compound; space group; case; functional; remark; result; measured
stannite Cu₂HgGeS₄; I-42m; -0.5% biaxial strain in the (110) plane; r²SCAN+SOC; -; V/N 19.7 Å3/atom; unstrained Cu2HgGeS4 (I-42m): volume 19.84 Å³/atom (diffraction)
IrCu₂; Immm; -; r²SCAN-L; -; formation energy 0.14 eV per atom; -
MgY₂O₄; Cmce; -; HLE17; doubtful; hole effective mass mh* harmonically averaged over directions 2.022 m_e; -
NaIn3P2Te2; P-4m2; -; GGA-PBEsol; -; lowest zone-center optical phonon frequency (negative if imaginary) 20.08 cm⁻¹; -
MAX-phase V₂GeC; -; -; GGA-PBEsol; -; N(E) within ~0.2 eV of EF 0.658 states/eV per atom; -
Ti₄SiC₂As; P-6m2; -; HSE06 hybrid DFT; -; computed VBM–CBM gap 0.00 eV; -
La₂Al₂TeSe₃; Pm; -; GGA-PBEsol; -; bulk elastic modulus 62 GPa; -
InGaO₃; Pcca; -; GGA-PBEsol; doubtful; total (electronic + ionic) dielectric constant 38.3; -
GaB₂N₂P; I-4m2; -; PBEsol+D3; -; lowest zone-center optical phonon frequency (negative if imaginary) 217.6 cm⁻¹; -
Al₄BNSb₄; R3m; -; PET-OMat-S (machine-learned potential); -; V/N 23.4 Å3/atom; -
Ti₃Pt₃Sn₂Si; P3m1; -; GGA-PBEsol; -; lowest zone-center optical phonon frequency (negative if imaginary) 66.96 cm⁻¹; -
Ir₂Ni; P-3m1; -; DFT-LDA; -; lowest zone-center optical phonon frequency (negative if imaginary) 99.07 cm⁻¹; -
LaCoBN; P4/nmm; -; PBEsol+DMFT; -; "largest persistent d-electron local moment in the paramagnet 0.099 Bohr magnetons; maximum instantaneous local moment of a d shell 1.407 Bohr magnetons; quasiparticle mass enhancement factor m*/mb 1.209"; -
PdPt₃Zn₄; P4/mmm; -; N12; without LO-TO splitting; highest optical phonon frequency at Γ 216 cm⁻¹; -
WAlO₄; C2/m; -0.5% biaxial strain in the (010) plane; DD-r²SCANH; -; computed VBM–CBM gap 2.87 eV; -
Ba₂AuN; R-3m; -; r2SCAN meta-GGA; -; V/N 28.2 Å3/atom; -